A neutral Na vacancy in Na2ZrF6 in P-31m (27-atom cell) was studied in DFT (LDA), where its net spin moment of the cell equals 1 μB and its largest spin moment on one atom equals 0.120 μB.

Within MACE-MPA-0 (machine-learned potential), Zn substituting for Ge (9-fold site) in BaPd6Ge4 in P-6m2 (1 in 12) is found to have a substitution energy of 0.39 eV.

Within DFT-HSE06, Pb4Mg2Ge2SeS7 in Fmm2 is found to have a mean distance from Se to its 6 nearest neighbours of 2.869 Å.

The (100) surface of La2Ni2Ga in P4/mbm (10.8 Å film) was studied in DFT (LDA), where its density of states within about 0.2 eV of the Fermi level equals 0.875 states/eV per atom.

L1₂-ordered Pt3Ag was studied in optB88-vdW (remark: doubtful: it includes the strain energy of another functional's geometry), where its formation energy equals 0.03 eV/atom.

Sn-site Cr (CrSn) (site 2 of 3) in Sn3GeS3Se5 in P3m1 (substitution level 1/12) was studied in MACE-MPA-0 (machine-learned potential) (remark: doubtful: it includes the strain energy of another functional's geometry), where its substitution energy equals -0.10 eV.

TaW3N4 in P-6m2 was studied in DFT-PBEsol, where its density of states within about 0.4 eV of the Fermi level equals 0.423 states/eV per atom.

Within DFT-HSE06, CePd2Al2In6 in C2/m (remark: doubtful: it includes the strain energy of another functional's geometry) is found to have a formation energy of -0.56 eV/atom.

Within DFT-PBEsol, the Pb5SnTe6(010) surface in C2/m (6.8 Å slab) is found to have a surface energy of 0.49 J/m2.

A neutral Zn-on-S antisite defect (ZnS) (next to 1 Cd and 3 Zn) in CdZn3S2Te2 in Pm (cell size N_atoms = 32) was studied in DFT-HSE06, where its calculated widest gap near the Fermi level equals 0.336 eV and its calculated gap between filled and empty levels equals 0.336 eV.

Within OFR2, a neutral Sn-on-Ag antisite defect (SnAg) (site 1 of 2) in Ag2SnSb in P21/m (cell size N_atoms = 32) is found to have a density of states within about 0.4 eV of the Fermi level of 0.389 states/eV per atom.

Within LAK, Mn4RhAu3Sb4 in P-43m is found to have a density of states within about 0.4 eV of the Fermi level of 0.205 states/eV per atom, a largest spin moment on one atom of 4.324 μB and an energy of mixing from MnRhSb and MnAuSb in the F-43m structure of -56.19 meV/atom.

Mg7CdGe4O16 in C2221 (dopant pair: middle) was studied in PET-OMAD-S (machine-learned potential), where its interaction energy of the pair (negative for attraction) equals -0.145 eV.

Within PET-OMat-S (machine-learned potential), CrPd8 in I4/mmm (remark: not the ground state) is found to have a shear modulus (Hill average) of 56.32 GPa, a Young's modulus (Hill average) of 150.7 GPa, an elastic constant C11 of 252.8 GPa, an elastic constant C12 of 58.52 GPa, an elastic constant C13 of 141.0 GPa and an elastic constant C33 of 221.3 GPa.

Within DFT-HSE06, B-site Ge (GeB) (site 2 of 6) in AlB6N4P3 in R3m (with 5.56% germanium) is found to have a calculated gap between filled and empty levels of 0.000 eV.

ZrTiTe4 in P2/m was studied in r²SCAN+rVV10, where its lattice constant a equals 6.642 Å, its lattice constant b equals 3.892 Å and its lattice constant c equals 6.750 Å. Experiment gives it c = 6.55 Å (X-ray diffraction, on the paper's own axes).